Simulation summary

CaAg3Si2 in Cmmm by DFT-PBEsol => longitudinal wave velocity of the polycrystalline aggregate 4.668 km s⁻¹, shear sound speed (polycrystalline) 2.455 km s⁻¹, elastic-constant Debye temperature T_D 310.6 K
half-Heusler RhTiSb by evGW@r2SCAN => calculated VBM–CBM gap 1.36 eV
ZrTi2Pt3Si3 in P3m1, -2% biaxial strain in the (0001) plane by DFT (r2SCAN) (remark: without LO-TO splitting) => highest optical phonon frequency at Γ 333 cm^-1
ZnBa4O5 in I4 by DFT-PBEsol => volume 18.7 Å3/atom
CuMgKS2 in P2/c, at 1.5 GPa by hybrid DFT (HSE06) => calculated direct band gap 3.613 eV
InAlSe3 in C2/m, at 6 GPa by r2SCAN+D3(BJ) (remark: without LO-TO splitting) => highest optical phonon frequency at Γ 419 cm^-1
Al2GaN3 in P4/nmm, at 5 GPa by DFT (LDA) => calculated VBM–CBM gap 2.35 eV; vs experiment: Al2GaN3 (alloy, P63mc): band gap 4.87 eV (film, optical transmittance and reflectance)
AlGaP2 in P3m1 by DFT-PBEsol => elastic-constant Debye temperature T_D 465.6 K